compound & space group & system & measured & functional & computed energy band gap [eV] \\
\hline
VRuCoNiSi8 & Cm, No. 8 & - & - & PBEsol & 0.00 \\
Mg4I5Br3 & Cm & - & - & PBE0@PBE & 5.37 \\
wurtzite InN & P63mc & (11-20) surface, 3.6 Å film & bulk InN (P63mc): band gap = 0.7 eV (approximate) & HSEsol & 1.95 \\
C(110) surface & Fd-3m, No. 227 & 6.3 Å layer with hydrogen surface passivation & bulk C (diamond, Fd-3m): band gap = 5.47 eV & HSE06 & 3.01 \\